DFT results

With DD-r²SCANH, we obtain for ordered Ba0.5Ca0.5S (R-3m) (-0.8% (0001) biaxial strain) a theoretical lowest direct bandgap of 4.273 eV.
Calculations on PtSO4 (I-4) with B1WC yield a theoretical lowest direct bandgap of 3.471 eV.
With HISS, we obtain for Sn2PtS3Se3 (P3m1) (+2.4% uniaxial strain along [0001]) a theoretical lowest direct bandgap of 2.107 eV.
Calculations on Pb3SeTe2 (Immm) (-1% (001) biaxial strain) with hybrid DFT (HSE06) yield a theoretical lowest direct bandgap of 0.881 eV, an energy difference ΔE with respect to the unstrained lattice of 1.841 meV/atom and an avg. in-plane stress (+ = tension) of -0.912 GPa.
Calculations on Ruddlesden-Popper ZrBa2O4 (I4/mmm) (shear strain of +6.75% between the [110] and [001] directions) with hybrid DFT (HSE06) yield a theoretical lowest direct bandgap of 4.734 eV, an energy difference ΔE with respect to the unstrained lattice of 11.62 meV/atom and a shear stress τ of 3.317 GPa.
With hybrid DFT (HSE06), we obtain for InAl3As2SbP (Pm) (on the lattice of InGa3As2SbP) a theoretical lowest direct bandgap of 1.235 eV.
Calculations on MgSr2P2 (Cmc2_1) with hybrid DFT (HSE06) yield a theoretical lowest direct bandgap of 2.225 eV.
Calculations on Al3PBiSb (P3m1) with hybrid DFT (HSE06) yield a theoretical lowest direct bandgap of 0.391 eV, a m_h* (harmonic average over directions) of 0.176 m₀, a polycrystalline shear modulus in the Voigt-Reuss-Hill approximation of 34.01 GPa, an aggregate Young's modulus Y (VRH) of 85.75 GPa, an elastic constant C11 of 109.5 GPa and an elastic constant C12 of 35.98 GPa.
As measured, unstrained V2Sr3O8 (rhombohedral, R-3m) has an optical gap of 3.85 eV (fundamental absorption boundary, optical absorption). Calculations on palmierite-type V2Sr3O8 (+3% (10-10) biaxial strain) with LC-ωPBE yield a theoretical lowest direct bandgap of 11.01 eV.
With evGW@r²SCAN, we obtain for GaAgSTe (I2_12_12_1) a theoretical lowest direct bandgap of 1.725 eV.
Calculations on TaKAs2 (I-42d) with DFT (r2SCAN) yield a theoretical lowest direct bandgap of 0.948 eV.
Calculations on ordered Si0.5Ge0.3Sn0.2 (R3m) (2 GPa) with hybrid DFT (HSE06) (remark: doubtful) yield a theoretical lowest direct bandgap of 0.280 eV.
Calculations on Mg2CdZnTe4 (Cm) (-1.5% uniaxial strain along [010]) with DFT (LDA) yield a theoretical lowest direct bandgap of 1.154 eV.
With DFT (PBEsol), we obtain for Cu2SiS2Se (Imm2) (same cell size and shape as Cu2GeS2Se) a theoretical lowest direct bandgap of 0.168 eV.
With hybrid DFT (HSE06), we obtain for Cd2CaCs2S4 (C2/m) (+2.4% strain along [100], no Poisson relaxation) a theoretical lowest direct bandgap of 2.977 eV.
With mBJ, we obtain for CaPb2SnTe4 (P2/m) (+2.4% uniaxial strain along [001]) a theoretical lowest direct bandgap of 0.845 eV.
Calculations on ZnMg3SeTe3 (Cm) with hybrid DFT (HSE06) yield a theoretical lowest direct bandgap of 2.503 eV and a m_h* (harmonic average over directions) of 0.418 m₀.
In experiments on unstrained ScLaO3 (Pnma), the band gap is 6.0 eV (onset of optical conductivity). Calculations on orthorhombic ScLaO3 (ε_[010] = +2.4%, uniaxial) with MN15-L yield a theoretical lowest direct bandgap of 5.097 eV.
Calculations on SnIn4O8 (C2/m) with hybrid DFT (HSE06) yield a theoretical lowest direct bandgap of 2.779 eV.
Calculations on GaSc4YN6 (Pmmm) with hybrid DFT (HSE06) yield a theoretical lowest direct bandgap of 1.315 eV.
Calculations on NbCoCuAl (F-43m) with r²SCAN-L yield a theoretical lowest direct bandgap of 0.659 eV.
With hybrid DFT (HSE06), we obtain for Sn2MgBeAs4 (I-4) a theoretical lowest direct bandgap of 1.236 eV.
As measured, unstrained ZnS (β, F-43m) has a band gap of 3.6 eV (0 K). Calculations on zinc-blende ZnS (F-43m) (-3% biaxial strain in the (111) plane) with HSEsol yield a theoretical lowest direct bandgap of 3.248 eV.
Calculations on AlAg2BS4 (I-4) (+0.75% (001) biaxial strain) with mTASK yield a theoretical lowest direct bandgap of 3.796 eV.